At the DFT-r2SCAN level, La₂YO₃ (lanthanum yttrium oxide) (P3̄m1, No. 164) (biaxially strained by +2.4% in the (0001) plane) shows a lattice constant a of 3.599 Å, a lattice constant c of 8.724 Å, a density of 7.038 g/cm³, a mean distance to the nearest neighbour of 2.460 Å, a shortest distance from O to its first shell of neighbours of 2.376 Å and a longest distance from O to its first shell of neighbours of 2.711 Å.

According to DFT-r2SCAN, intermetallic PtAu₂Hg (Cmm2, No. 35) has a lattice constant a of 4.188 Å, a lattice constant b of 4.211 Å, a lattice constant c of 8.021 Å, a density of 18.54 g/cm³, a mean distance to the nearest neighbour of 2.855 Å and a mean distance from Hg to its 12 nearest neighbours of 2.951 Å.

At the DFT-r2SCAN level, Al1 As1 In1 P1 (Pmm2, No. 25) (biaxially strained by -2.4% in the (010) plane) shows a lattice constant a of 3.973 Å, a lattice constant b of 4.167 Å, a lattice constant c of 5.653 Å, a density of 4.395 g/cm³, a mean distance to the nearest neighbour of 2.428 Å and a shortest distance from In to its first shell of neighbours of 2.537 Å.

In the lab, HgTe (F-43m) shows a = 6.429 Å (sphalerite, 298 K) and a density of 8.076 g/cm³ (zincblende, 300 K). According to DFT-r2SCAN, HgTe (mercury telluride) (F4̄3m, No. 216) has a lattice constant a of 6.574 Å, a density of 7.674 g/cm³, a mean distance to the nearest neighbour of 2.846 Å, a shortest distance from Hg to its first shell of neighbours of 2.846 Å and a longest distance from Hg to its first shell of neighbours of 2.846 Å.

According to DFT-PBEsol, ordered FeSn₀.₅Si₀.₅ (Immm, No. 71) has a lattice constant a of 4.144 Å, a lattice constant b of 4.129 Å, a lattice constant c of 5.849 Å, a density of 8.579 g/cm³, a mean distance to the nearest neighbour of 2.529 Å and a mean distance from Si to its 8 nearest neighbours of 2.533 Å.

Measurements on Pd2B (Pnnm) find a = 4.692, b = 5.127, c = 3.11 Å (diffraction, on the paper's own axes). Measurements on unstrained Pd2B (orthorhombic, Pnnm) find a density of 9.93 g/cm³ (theoretical density). At the DFT-r2SCAN level, Pd₂B (palladium boride) (Pnnm, No. 58) (biaxially strained by -1.2% in the (100) plane) shows a lattice constant a of 4.793 Å, a lattice constant b of 5.074 Å, a lattice constant c of 3.108 Å, a density of 9.825 g/cm³, a mean distance to the nearest neighbour of 2.102 Å and a shortest distance from Pd to its first shell of neighbours of 2.102 Å.

Measurements on unstrained MgS (cubic, Fm-3m) find a density of 2.68 g/cm³ (theoretical density). According to DFT-r2SCAN, MgS (P42/mnm) (+1% biaxial strain in the (110) plane) has a lattice constant a of 6.810 Å, a lattice constant c of 4.100 Å, a density of 1.969 g/cm³, a mean distance to the nearest neighbour of 2.439 Å, a shortest distance from S to its first shell of neighbours of 2.433 Å and a longest distance from S to its first shell of neighbours of 2.474 Å.

At the DFT-r2SCAN level, YGa₃N₄ (yttrium gallium nitride) (I4̄2m, No. 121) shows a lattice constant a of 4.738 Å, a lattice constant c of 9.167 Å, a density of 5.716 g/cm³ and a mean distance to the nearest neighbour of 1.995 Å.

According to DFT-r2SCAN, SrNiAgSi₂ (strontium nickel silver silicide) (F222, No. 22) has a lattice constant a of 6.035 Å, a lattice constant b of 6.051 Å, a lattice constant c of 9.968 Å, a density of 5.663 g/cm³, a mean distance to the nearest neighbour of 2.625 Å and a mean distance from Sr to its 16 nearest neighbours of 3.271 Å.

At the DFT-r2SCAN level, Ta5Ag (P2/m) shows a lattice constant a of 3.402 Å, a lattice constant b of 4.645 Å, a lattice constant c of 6.982 Å, a density of 15.72 g/cm³, a mean distance to the nearest neighbour of 2.819 Å and a mean distance from Ag to its 14 nearest neighbours of 3.042 Å.

At the rVV10 level, CdSbBr (P21/m) shows a lattice constant a of 4.823 Å, a lattice constant b of 4.269 Å, a lattice constant c of 9.419 Å, a density of 5.490 g/cm³, a mean distance to the nearest neighbour of 2.798 Å and a mean distance from Sb to its 3 nearest neighbours of 2.876 Å.

Measurements on CdO (cubic, Fm-3m) find a density of 8150 kg/m³ (298 K). At the DFT-r2SCAN level, wurtzite CdO (P6₃mc, No. 186) shows a lattice constant a of 3.652 Å, a lattice constant c of 5.627 Å, a density of 6.562 g/cm³ and a mean distance to the nearest neighbour of 2.190 Å.

At the DFT-HSE06 level, K2PtH4 (I4/mmm) shows a lattice constant a of 5.810 Å, a lattice constant c of 7.725 Å, a density of 3.532 g/cm³ and a mean distance to the nearest neighbour of 1.992 Å.

At the DFT-r2SCAN level, Cl1 Hf1 S2 Tl1 (P2₁/m, No. 11) shows a lattice constant a of 8.423 Å, a lattice constant b of 3.699 Å, a lattice constant c of 8.864 Å, a density of 6.012 g/cm³, a mean distance to the nearest neighbour of 2.631 Å and a β of the conventional cell of 105.2 °.

At the DFT-r2SCAN level, MgCdSi2P4 (I-4) shows a lattice constant a of 5.701 Å, a lattice constant c of 10.36 Å, a density of 3.125 g/cm³, a mean distance to the nearest neighbour of 2.329 Å and a mean distance from P to its 4 nearest neighbours of 2.404 Å.

According to DFT-r2SCAN, CdHg₅Te₆ (cadmium mercury telluride) (P3m1, No. 156) (under uniaxial strain of -0.8% in the [0001] direction) has a lattice constant a of 4.659 Å, a lattice constant c of 22.57 Å, a density of 7.360 g/cm³, a mean distance to the nearest neighbour of 2.840 Å, a shortest distance from Te to its first shell of neighbours of 2.836 Å and a longest distance from Te to its first shell of neighbours of 2.848 Å.

According to DFT-HSE06, B2AsN (P-4m2) has a lattice constant a of 2.971 Å, a lattice constant c of 4.266 Å, a density of 4.875 g/cm³, a mean distance to the nearest neighbour of 1.772 Å, a shortest distance from B to its first shell of neighbours of 1.705 Å and a longest distance from B to its first shell of neighbours of 1.705 Å.

According to DFT-r2SCAN, intermetallic PdNi (R3̄m, No. 166) has a lattice constant a of 2.682 Å, a lattice constant c of 12.65 Å, a density of 10.44 g/cm³, a mean distance to the nearest neighbour of 2.616 Å and a mean distance from Pd to its 12 nearest neighbours of 2.649 Å.

At the DFT-PBEsol level, intermetallic Mn₃Rh (Pm3̄m, No. 221) shows a lattice constant a of 3.552 Å, a density of 9.920 g/cm³, a mean distance to the nearest neighbour of 2.512 Å, a shortest distance from Mn to its first shell of neighbours of 2.512 Å and a longest distance from Mn to its first shell of neighbours of 2.512 Å.

At the DFT-r2SCAN level, intermetallic TaNb₆In (Pm3̄, No. 200) shows a lattice constant a of 5.290 Å, a density of 9.570 g/cm³ and a mean distance to the nearest neighbour of 2.668 Å.

At the DFT-r2SCAN level, intermetallic Nb₂Fe (I4/mcm, No. 140) shows a lattice constant a of 5.999 Å, a lattice constant c of 5.183 Å, a density of 8.605 g/cm³ and a mean distance to the nearest neighbour of 2.590 Å.

When GeSe (Pnma) is measured, a = 10.79, b = 3.82, c = 4.38 Å (diffraction, on the paper's own axes). When unstrained GeSe (orthorhombic, Pnma) is measured, the density is 5.52 g/cm³. According to r2SCAN+rVV10, α-GeSe (Pnma, No. 62) (under uniaxial strain of -1% in the [010] direction) has a lattice constant a of 11.02 Å, a lattice constant b of 3.765 Å, a lattice constant c of 4.582 Å, a density of 5.300 g/cm³, a mean distance to the nearest neighbour of 2.552 Å and a shortest distance from Se to its first shell of neighbours of 2.552 Å.

Experiment gives unstrained KNbO3 (rhombic, Amm2) a density of 4.64 g/cm³. Experiment gives unstrained KNbO3 (tetragonal, P4mm) a = 3.997, c = 4.063 Å. At the DFT-HSE06 level, KNbO3 (P4mm) (-1.5% uniaxial strain along [001]) shows a lattice constant a of 3.964 Å, a lattice constant c of 4.083 Å, a density of 4.659 g/cm³, a mean distance to the nearest neighbour of 2.081 Å and a longest distance from O to its first shell of neighbours of 1.990 Å.

According to HSE06+D3, C2 I1 N1 O1 (P1̄, No. 2) (under 2 GPa pressure) has a lattice constant a of 3.984 Å, a lattice constant b of 6.939 Å, a lattice constant c of 7.435 Å, a density of 3.227 g/cm³, a mean distance to the nearest neighbour of 1.358 Å and a shortest distance from C to its first shell of neighbours of 1.153 Å.